| crystal | space group | system | measured | theory | remark | result |
|---|---|---|---|---|---|---|
| phosphorus triiodide (PI3) | P-1, no. 2 | - | PI3 (P63): formation enthalpy -10.9 kcal/mol, or -0.118 eV/atom (298 K, relative to white phosphorus) | r2SCAN-L | doubtful: it includes the strain energy of another functional's geometry | heat of formation -0.24 eV/atom |
| Pb2ZrTaO6 | R3m | - | - | r²SCAN | - | cell volume per atom 13.9 Å^3/atom |
| MgYGaSn | Pmmm | - | - | PBEsol | without LO-TO splitting | highest-frequency Γ mode without LO–TO splitting 255 cm-1 |
| Ga4AlAsP4 | R3m, no. 160 | - | - | r²SCAN | - | mass per unit volume 4.030 g/cm3; average nearest-neighbour interatomic distance 2.370 Å; lattice parameter along the a axis 3.889 Å; c-axis length 47.62 Å; average of the 4 shortest interatomic distances from the P site 2.372 Å |
| Cs4BeAs2 | R-3m, no. 166 | - | - | PBEsol | - | reciprocal of the direction-averaged inverse hole effective mass 1.059 mₑ; polycrystalline shear modulus in the Voigt-Reuss-Hill approximation 6.43 GPa; Young's modulus E in the Hill approximation 16.76 GPa; single-crystal elastic constant C11 24.10 GPa; single-crystal elastic constant C12 11.29 GPa |
| infinite-layer SrCuO2 | P4/mmm, no. 123 | +6.75% [110]/[001] shear strain | - | PBEsol | - | density of electronic states g(E) within roughly 0.2 eV on either side of the Fermi level 0.176 states/eV per atom; average Fermi velocity 6.814 10⁵ m/s; energy difference ΔE with respect to the unstrained lattice 10.02 meV/atom; shear stress τ 3.693 GPa |
| CuInSi2O6 | R32 | - | - | PBEsol | - | density of electronic states g(E) within roughly 0.2 eV on either side of the Fermi level 0.446 states/eV per atom |
| LaZnGa2Al4 | P4/mmm, no. 123 | - | - | r2SCAN+SOC | - | theoretical E_gap 0.00 eV |
| BiCuO4 | Cmmm, no. 65 | (001) plane strained biaxially by +0.5% | - | HISS | doubtful: it relaxed to a cell whose proportions differ from the given one's by over 8% | lowest zone-center optical phonon frequency (negative if imaginary) -469.5 cm-1 |
| Sr2PdIn3 | Cm | - | - | PET-OMat-S (machine-learned potential) | - | cell volume per atom 28.4 Å^3/atom |
| Rh2B | Pnnm | - | - | SG4 | - | density of electronic states g(E) within roughly 0.2 eV on either side of the Fermi level 0.866 states/eV per atom |
| TaRhPt2 | P4/mmm, no. 123 | - | - | TM | - | heat of formation -0.67 eV/atom |
| selenium hexafluoride (SeF6) | Im-3m, no. 229 | at p = 8 GPa | - | CHGNet 0.3.0+D3(BJ) (machine-learned potential) | - | lowest zone-center optical phonon frequency (negative if imaginary) -127.6 cm-1 |
| ordered Ba0.5Sr0.5Te | P4/mmm, no. 123 | - | - | r²SCAN | - | lattice parameter along the a axis 4.880 Å; c-axis length 6.901 Å; mass per unit volume 4.851 g/cm3; average nearest-neighbour interatomic distance 3.450 Å; minimum distance from Sr to its nearest neighbors 3.450 Å; distance from strontium to the furthest atom in its first coordination sphere 3.451 Å |
| SrCaPd2Zn | Imm2, no. 44 | - | - | r2SCAN+rVV10 | - | heat of formation -0.63 eV/atom |
| In2Ga3BSb6 | Pmm2, no. 25 | - | - | PET-OMat-S (machine-learned potential) | - | B_0 46 GPa |
| YGa2Ge2 | I4/mmm, no. 139 | - | - | r²SCAN | - | heat of formation -0.25 eV/atom |
| Hf2ZrPtSe7Te | Pm, no. 6 | - | - | r2SCAN+rVV10 | doubtful: it includes the strain energy of another functional's geometry | heat of formation -1.16 eV/atom |
| InGa4P2Sb3 | I-4m2, no. 119 | - | - | r²SCAN | - | heat of formation -0.27 eV/atom |
| Hf2NbSe2Te4 | P3m1, no. 156 | - | - | PBEsol | doubtful: it includes the strain energy of another functional's geometry | heat of formation -0.84 eV/atom |
| Ba6MgZnO8 | R32, no. 155 | - | - | MACE-MPA-0 (machine-learned potential) | - | cell volume per atom 19.5 Å^3/atom |
| dititanium nitride (Ti2N) | Cmcm, no. 63 | - | Ti2N (I41/amd): volume 12.58 Å³/atom (diffraction) | PBEsol | - | cell volume per atom 11.9 Å^3/atom |
| W2Ti | Cmmm | on the lattice of W2Mo | - | r²SCAN | - | theoretical E_gap 0.00 eV |
| HfZr2MoN4 | Pmmm, no. 47 | - | - | r²SCAN | - | density of electronic states g(E) within roughly 0.2 eV on either side of the Fermi level 0.354 states/eV per atom |
| ThCr2Si2-type SrCo2Si2 | - | - | - | LDA | - | density of electronic states g(E) within roughly 0.2 eV on either side of the Fermi level 0.451 states/eV per atom |
| Ni2In | Fd-3m | - | Ni2In (P63/mmc): volume 13.56 Å³/atom (diffraction) | LDA | - | cell volume per atom 13.0 Å^3/atom |
| NbZn2Si | P4/mmm, no. 123 | - | - | r²SCAN | - | cell volume per atom 14.5 Å^3/atom |
| SrMgC2O6 | R-3, no. 148 | (0001) biaxial strain, ε_∥ = +2%, ε_⊥ = 0 | - | r²SCAN | without LO-TO splitting | highest-frequency Γ mode without LO–TO splitting 1429 cm-1 |
| TaMo2N | Cmmm, no. 65 | - | - | HSE06 | - | density of electronic states g(E) within roughly 0.2 eV on either side of the Fermi level 0.465 states/eV per atom; average Fermi velocity 5.500 10⁵ m/s |
| PbSnSSe | R3m, no. 160 | at p = 1 GPa | - | PET-OMAD-S (machine-learned potential) | without LO-TO splitting | highest-frequency Γ mode without LO–TO splitting 218 cm-1 |
| AlGaN2 | P4/mmm | 3 + 3 superlattice | - | r²SCAN | - | mass per unit volume 5.858 g/cm3; average nearest-neighbour interatomic distance 2.025 Å; lattice parameter along the a axis 2.920 Å; c-axis length 12.44 Å; average distance from Al to its 6 nearest neighbors 2.047 Å; average distance from Ga to its 6 nearest neighbors 2.088 Å |
| Cs2VMnF6 | Fm-3m, no. 225 | - | - | LDA | - | maximum local spin moment 4.814 μB |